Calculated properties

At the HSE06+D3 level, B2O9S2 (C2, monoclinic) (at p = 1.5 GPa) shows an average volume per atom of 10 Å^3/atom.
At the r2SCAN meta-GGA level, RuTa (P4/mmm, tetragonal) (+1% biaxial strain parallel to (100)) shows an average volume per atom of 16 Å^3/atom. Experiment gives unstrained RuTa (P4/mmm) a volume of 15.79 Å³/atom (diffraction).
At the HSE06 hybrid DFT level, AlInPSb (P21/m, monoclinic) (-2% biaxial strain parallel to (001)) shows an average volume per atom of 22 Å^3/atom.
At the vdW-DF3-opt2 level, F6PdSn (R-3m, rhombohedral) shows an average volume per atom of 13 Å^3/atom.